Task: estimate the MS1 result for Pb2ZrSnO6 in Pmm2 (+2% biaxial strain in the (001) plane, other dimensions held).
Answer: calculated smallest direct gap 2.971 eV

Task: estimate the HSE06 result for PbCuInS3 in Cmcm.
Answer: calculated smallest direct gap 1.603 eV

Task: estimate the DD-RSH-CAM result for AlVO4 (aluminium vanadate) in Cmcm.
Answer: calculated smallest direct gap 6.323 eV

Task: estimate the HSE06@PBE result for Na2SeO4 in Cmcm (+1.5% uniaxial strain along [010], other dimensions held).
Answer: calculated smallest direct gap 5.595 eV

Q: What does r2SCAN+D3(BJ) give for GaTlSSe in P3m1 (uniaxially strained by +1.5% along [1-100])?
A: The calculated smallest direct gap is 0.378 eV.

Q: What does TASK give for NaBeAs in P4/nmm?
A: The calculated smallest direct gap is 2.539 eV.

Task: estimate the DD-r2SCANH result for LaNbO4 (lanthanum niobate) in I41/amd.
Answer: calculated smallest direct gap 6.914 eV
When LaNbO4 (monoclinic fergusonite, C2/c) is measured, the band gap is 4.35 eV (powder, UV-vis diffuse reflectance).

Q: What does PBE0 give for Sn2Ge2SeSTe2 in Pm (at a pressure of 1 GPa) (remark: doubtful: the k-points may have missed a band edge, or a crossing of bands)?
A: The calculated smallest direct gap is 1.091 eV.

Q: What does HSE06 give for SnTl2SeTe in P21/m (keeping the K2SnSeTe lattice)?
A: The calculated smallest direct gap is 0.913 eV and the 50th-percentile optical transition energy is 3.271 eV.

Task: estimate the HSE06 result for pyrite-type germania.
Answer: calculated smallest direct gap 3.213 eV
When GeO2 (rutile, P42/mnm) is measured, the band gap is 4.68 eV (10 K, optical absorption).

Q: What does r²SCAN give for ZrSi5C6 in P-4m2?
A: The calculated smallest direct gap is 1.051 eV.

Q: What does HSE06 give for rock-salt SnTe in Fm-3m (+1% uniaxial strain along [111])?
A: The calculated smallest direct gap is 0.325 eV and the 50th-percentile optical transition energy is 1.681 eV.
In the lab, unstrained SnTe (rock-salt, Fm-3m) shows a band gap of 0.3 eV (0 K, direct).

Task: estimate the HSE06 result for K2Sb2SSe3 in P1.
Answer: calculated smallest direct gap 2.123 eV and directionally averaged hole effective mass (harmonic mean) 1.030 m_e

Task: estimate the r2SCAN+D3(BJ) result for ZrHfCu4Se6 in Pm (uniaxially strained by -0.8% along [010]).
Answer: calculated smallest direct gap 0.502 eV

Task: estimate the HSE06 result for CuAlS2 (copper aluminum sulfide) in P63/mmc.
Answer: calculated smallest direct gap 2.793 eV and 50th-percentile optical transition energy 7.377 eV
Experiment gives CuAlS2 (I-42d) a band gap of 3.49 eV (300 K, optical).

Task: estimate the HSE06 result for PtN2O2 in R-3m.
Answer: calculated smallest direct gap 3.924 eV

Task: estimate the HSE06 result for Pb4Sb6S13 in P1 (at a pressure of 1.5 GPa).
Answer: calculated smallest direct gap 1.469 eV

Task: estimate the LDA result for GeSi7 in Cm ((010) biaxial strain, ε = +1.6%).
Answer: calculated smallest direct gap 0.744 eV

Task: estimate the r2SCANh result for SnBiSe3 in R-3 (+1.6% biaxial strain in the (0001) plane).
Answer: calculated smallest direct gap 0.681 eV

Task: estimate the PBEsol result for LiAs3O8 in C2/m.
Answer: calculated smallest direct gap 1.484 eV

Task: estimate the HSE06 result for CdBeO2 in I-42d.
Answer: calculated smallest direct gap 3.033 eV, shear modulus (VRH average) 63.35 GPa, Young's modulus (Voigt–Reuss–Hill average) 167.0 GPa, second-order elastic constant C11 260.0 GPa, second-order elastic constant C12 124.6 GPa and second-order elastic constant C13 131.4 GPa

Q: What does HSE06 give for C3Si in Pmma?
A: The calculated smallest direct gap is 1.720 eV.

Task: estimate the GW (G0W0@PBEsol) result for HgPdCs2Br6 in I4/mmm (uniaxially strained by -3% along [100]).
Answer: calculated smallest direct gap 2.210 eV

Task: estimate the HSE06+D3(BJ) result for C6H8N2O2 in P21/c ((001) biaxial strain, ε = +2.4%).
Answer: calculated smallest direct gap 3.342 eV, directionally averaged hole effective mass (harmonic mean) 3.060 m_e, strain energy 0.466 meV per atom and average of the two in-plane principal stresses (tension taken as positive) 0.363 GPa

Q: What does r²SCAN give for Bi4Cu2Mg2Ba3 in P-3m1 (under biaxial strain of +2% in the (0001) plane, other dimensions fixed) (remark: doubtful: the gap is so narrow that the bands may be crossed or inverted)?
A: The calculated smallest direct gap is 0.025 eV.

Q: What does LC-ωPBE give for Ta2O5 (tantala) in Pmmn?
A: The calculated smallest direct gap is 9.444 eV.
As measured, Ta2O5 (Amm2) has a band gap of 4.0 eV (powder, diffuse reflectance).

Q: What does SCAN give for C4H4FN3O in P21/c (at a pressure of 2 GPa)?
A: The calculated smallest direct gap is 3.596 eV.

Task: estimate the HISS result for cubic BZO ((110) biaxial strain, ε = -1%).
Answer: calculated smallest direct gap 5.760 eV
In experiments on unstrained BaZrO3 (cubic perovskite, Pm-3m), the smallest direct gap is 4.86 eV (UV-visible transmittance).

Q: What does rev-vdW-DF2 give for Bi2Ag2Pb2Se3S3 in Pm?
A: The calculated smallest direct gap is 0.940 eV.

Q: What does CAM-B3LYP give for C5H4N2O3S2 in P-1?
A: The calculated smallest direct gap is 6.234 eV.

Task: estimate the HSE06+D3 result for C2H6Hg in P21/c (sheared by +3.38% between the [001] and [010] axes).
Answer: calculated smallest direct gap 5.346 eV, strain energy 0.200 meV per atom and shear stress 0.177 GPa

Task: estimate the vdW-DF3-opt1 result for C8H24In2N2 in P21/c.
Answer: calculated smallest direct gap 4.223 eV